Computed values

Ni (nickel), biaxially strained by +1.6% in the (111) plane by CHGNet 0.3.0 (machine-learned potential) => volume 10.9 Å3/atom [observed: unstrained Ni (Fm-3m): volume = 10.94 Å³/atom (diffraction)]
LiAgGa<sub>2</sub>S<sub>4</sub> (I-42m), biaxially strained by -1.2% in the (001) plane by PBEsol => unit-cell edge length a 5.179 Å, c 11.88 Å, mass density 3.986 g cm⁻³, average nearest-neighbor distance 2.322 Å, shortest Ga nearest-neighbour distance 2.284 Å, longest center-to-vertex distance in the Ga coordination polyhedron 2.284 Å